compound  space group  system  experiment  functional  remark  result
intermetallic MnFeZn4  P4/mmm  -  -  TM  -  net magnetic moment μ 0.92 μB/atom
Fe2CrCSn  P4/mmm  +1.5% uniaxial deformation along [001]  -  DFT (r2SCAN)  -  net magnetic moment μ 1.34 μB/atom
L21 AlFeCo2  -  -0.75% uniaxial deformation along [111]  CoFe0.5Al0.5 (Pm-3m): ordered moment 2.68 μB (film, 10 nm, for Fe, 300 K, XMCD sum rules)  hybrid DFT (HSE06)  -  density of electronic states g(E) within roughly 0.2 eV on either side of the Fermi level 0.332 states/eV per atom; near-EF spin polarization -15.37 %; maximum atom-resolved spin moment 3.172 μB; strain energy per atom 0.500 meV/atom; σ_uniaxial (tensile > 0) -2.555 GPa
Sc3InN4  I4/mmm  at 4.5 GPa  -  evGW@r2SCAN  -  calculated bandgap energy 1.91 eV
scandium aluminum nitride Sc4AlN5  I4/m  -  -  DFT (r2SCAN)  doubtful  effective mass of electrons 0.30 m₀
intermetallic FePd2Cu  P4/mmm  [001] axis strained by +1.5%, remaining dimensions unchanged  -  hybrid DFT (HSE06)  doubtful: the cells may be in different spin or electronic states, so their differences needn't come from the stated change; without LO-TO splitting  ω_max(Γ) 224 cm⁻¹
intermetallic Ti4WCo5  P4/mmm  -  -  AM05  doubtful: it includes the strain energy of another functional's geometry  ΔHf -0.28 eV/atom
AgZnAsO4  I-4  -  -  hybrid DFT (HSE06)  -  calculated min. direct gap 3.406 eV
intermetallic Zr2AgIn  Cmmm  -  -  DFT (PBEsol)  without LO-TO splitting  ω_max(Γ) 223 cm⁻¹
Ca2N2S  C2/c  -  -  hybrid DFT (HSE06)  -  ΔHf -1.09 eV/atom
AuPS2  Pm  +1% biaxial strain in the (100) plane  -  PET-MAD-S 1.6+D3(BJ) (machine-learned potential)  -  softest optical mode frequency at q = 0 (negative if unstable) 93.32 cm⁻¹
AlGa2NAs2  Cm  -  -  DFT (r2SCAN)  without LO-TO splitting  ω_max(Γ) 675 cm⁻¹